DFT results

CsBe4As3 [P4/mmm, #123] | hybrid DFT (HSE06) | volume: 18.7 A^3/atom
TiNi2Zn [P4/mmm, #123] | hybrid DFT (HSE06) | volume: 12.6 A^3/atom
Cr3Rh7 [C2/m, #12] | DFT-PBEsol (remark: not the ground state) | volume: 13.0 A^3/atom
TiNi3 [Pmmn], at 15 GPa | MS-PBEl | volume: 10.8 A^3/atom [experiment: TiNi3 (P63/mmc) at ambient pressure: volume = 11.67 Å³/atom (diffraction)]
Ga3BiTe2 [I4/mmm, #139] | LAK | volume: 27.7 A^3/atom
Na2ScSbTe4 [P2/m, #10] | DFT (r2SCAN) | volume: 30.4 A^3/atom
CaNiF6 [R-3, #148], +3.6% biaxial strain in the (11-20) plane | PBEsol+U | volume: 12.7 A^3/atom
C3Br5AuClN [P21/m] | r²SCAN+D3(BJ) (remark: doubtful: the cell's symmetry or starting geometry may have kept it from a lower structure) | volume: 24.9 A^3/atom
In5BiTe9 [Cm] | rev-vdW-DF2 (remark: doubtful: this method may have relaxed the cell to another structure than the given one) | volume: 31.6 A^3/atom
CrHgO2 [R-3m], spins parallel | DFT (LDA) | volume: 12.8 A^3/atom
ordered In0.6Ga0.2Al0.2Sb [Imm2, #44] | DFT (r2SCAN) | volume: 32.7 A^3/atom
YIn2Ga6 [P6/mmm, #191] | PET-OMat-S (machine-learned potential) | volume: 21.4 A^3/atom
Cs2Cu2HfSe4 [P1, #1] | hybrid DFT (HSE06) | volume: 31.1 A^3/atom
Pb2SnS3 [Pmmn, #59], -0.5% biaxial strain in the (001) plane | DFT (LDA) | volume: 24.5 A^3/atom
TiRu2Si [Fm-3m], +1% uniaxial strain along [110] | PET-OMat-S (machine-learned potential) | volume: 13.5 A^3/atom
NiSe2 [P-3m1, #164] | r²SCAN+rVV10 | volume: 18.2 A^3/atom [experiment: NiSe2 (Pa-3): volume = 17.65 Å³/atom (diffraction)]